Calculated properties

Within PBEsol, Zr2RuC (P63/mmc) is found to have a calculated bandgap energy of 0.00 eV. Within r2SCAN, ScNi2Sn (Fm-3m) (on the lattice of ScNi2Ga) is found to have a calculated bandgap energy of 0.00 eV. Within optB86b-vdW, In<sub>2</sub>CuNi<sub>3</sub> (P-6m2, hexagonal) (same cell size and shape as Ni<sub>3</sub>AgIn<sub>2</sub>) is found to have a density of states N(E) averaged over approximately E<sub>F</sub> ± 0.2 eV of 0.586 states/eV per atom. Within LDA, PbF2 (Fm-3m) (at 10 GPa) is found to have an average volume per atom of 14.7 A^3/atom. Experiment gives PbF2 (Fm-3m) at ambient pressure a volume of 17.38 Å³/atom (diffraction).